At the vdW-DF2 level, MgCdO2 (R-3m) shows a volume per atom of 12.1 Å^3/atom.
At the DFT-r2SCAN level, AgBHg₂S₄ (Pmn2₁) shows a volume per atom of 20.8 Å^3/atom.
At the MACE-MPA-0 (machine-learned potential) level, ordered Ba₀.₅Ca₀.₅HfO₃ (Imm2) shows a volume per atom of 14.0 Å^3/atom.
At the DFT-PBEsol level, Ag₂MgSe₄ (I4₁/a) shows a volume per atom of 21.7 Å^3/atom.
According to rSCAN, IrNbPb (F4̄3m) has a volume per atom of 20.7 Å^3/atom.
At the DFT-PBEsol level, OSZn₂ (Pmc2₁) shows a volume per atom of 15.1 Å^3/atom.
At the DFT-PBEsol level, ordered Mg₀.₅Zn₀.₅S (I4̄2d) (under an applied pressure of 1 GPa) shows a volume per atom of 20.5 Å^3/atom.
According to DFT-r2SCAN, Y₅Zn (P4/mmm) has a volume per atom of 29.9 Å^3/atom.
According to PET-MAD-S 1.6 (machine-learned potential), RbScSe₂ (R3̄m) has a volume per atom of 27.6 Å^3/atom.
According to DFT-PBEsol, As₂In₆N₃P (P31m) (under an applied pressure of 4 GPa) has a volume per atom of 19.9 Å^3/atom.
According to DFT-PBEsol, Ga3NPAs (P3m1) has a volume per atom of 17.9 Å^3/atom.
According to DFT (LDA), Al₂NP (Pmn2₁) has a volume per atom of 14.3 Å^3/atom.
Experiment gives AgInTe2 (I-42d) a volume of 33.02 Å³/atom (diffraction). At the OFR2 level, AgInTe₂ (silver indium ditelluride) (P3m1) shows a volume per atom of 33.3 Å^3/atom.
At the DFT-r2SCAN level, Al₂As₃PSr₃ (C2) shows a volume per atom of 26.4 Å^3/atom.
At the DFT (LDA) level, Ba₂LaO₆Ta (R3̄) shows a volume per atom of 15.5 Å^3/atom.
At the r²SCAN+SOC level, CuIr₂Rh₂ (Cm) (under an applied pressure of 10 GPa) shows a volume per atom of 13.1 Å^3/atom.
At the DFT-r2SCAN level, Hg₂SeTe₂Zn (Imm2) (ε_[100] = -2.4%, uniaxial) shows a volume per atom of 30.7 Å^3/atom.
At the SOGGA level, PbSnSSe (R3m) (+0.8% biaxial strain in the (0001) plane) shows a volume per atom of 25.7 Å^3/atom.
According to DFT-PBEsol, B₂NP (P4̄m2) (under an applied pressure of 4 GPa) has a volume per atom of 8.5 Å^3/atom.
When AgO2Rb3 (P212121) is measured, the volume is 24.55 Å³/atom (diffraction). According to MACE-MPA-0 (machine-learned potential), AgO₂Rb₃ (Ibam) has a volume per atom of 25.8 Å^3/atom.
At the DFT-HSE06 level, AlCdLiS₃ (Cm) shows a volume per atom of 21.5 Å^3/atom.
At the GFN1-xTB (tight binding) level, S₅Ti₄ (I4/m) shows a volume per atom of 17.2 Å^3/atom.
At the DFT-r2SCAN level, AlHfInY (P4mm) shows a volume per atom of 22.0 Å^3/atom.
According to DFT-r2SCAN, CSi₃ (P3m1) (under an applied pressure of 9 GPa) (remark: doubtful: the cell's symmetry or starting geometry may have kept it from a lower structure) has a volume per atom of 13.0 Å^3/atom.
According to MS-B86bl, AgLa₅ (P4/mmm) ((110) in-plane biaxial strain of +2%) has a volume per atom of 34.0 Å^3/atom.
At the DFT-HSE06 level, AuCoCu (P3m1) shows a volume per atom of 14.6 Å^3/atom.
At the MACE-MPA-0 (machine-learned potential) level, NbRu₃TaZr (P4mm) shows a volume per atom of 16.7 Å^3/atom.
According to SCAN+rVV10, α-dirubidium telluride has a volume per atom of 45.3 Å^3/atom.
According to DFT-PBEsol, OTa₆ (C2/m) ((001) in-plane biaxial strain of +1.2%) has a volume per atom of 16.2 Å^3/atom.
At the DFT-HSE06 level, Br₂IK (P6₃/mmc) shows a volume per atom of 50.1 Å^3/atom.
According to DFT-HSE06, Ta3V2W (Cmmm) has a volume per atom of 16.1 Å^3/atom.
At the rMS-RPBEl level, Sr2AuP (R-3m) shows a volume per atom of 33.3 Å^3/atom.